compound & space group & case & functional & result & observed \\
\hline
K$_2$TaNbO$_6$ & R3m & - & MACE-MPA-0 (machine-learned potential) & energy of mixing from KNbO3 and KTaO3 in the R3m structure 0.857 meV/atom & - \\
bcc In & - & (111) facet, film 18.7 angstroms in thickness & r2SCAN+rVV10 & work function 3.90 eV & In (tetragonal, In type, I4/mmm): work function 4.08 eV \\
ordered Ga$_{0.2}$Al$_{0.8}$As & Cm & neutral H interstitial defect (H$_{i}$), periodic cell with 30 atoms & DFT-PBE & theoretical widest gap near the Fermi level 1.059 eV; theoretical gap between filled and empty levels 0.000 eV & - \\
ferroelectric LiNbO$_3$ & - & - & PW91 & volume 10.9 Å³/atom & volume 10.62 Å³/atom (293 K, diffraction) \\
MgCdZnTe3 & P63mc & - & DFT-PBEsol & theoretical band gap 0.96 eV & - \\
TaWSi$_4$ & Cmmm & (010) facet, film 8.0 angstroms in thickness & DFT-PBEsol & surface energy 2.43 J/m2 & - \\
VWGe$_2$Si$_2$ & P4/mmm & (110) facet, film 4.6 angstroms in thickness & DFT-PBEsol & work function 4.54 eV & - \\
ordered InP$_{0.5}$As$_{0.5}$ & P3m1 & Ge at the In position (GeIn) (next to 1 As and 3 P), 25% Ge-doped & DFT-PBEsol & lattice constant a 4.233 Å; lattice constant c 6.654 Å; mean distance from the doped site to its 4 nearest neighbours 2.483 Å; change in volume per atom -3.496 % & - \\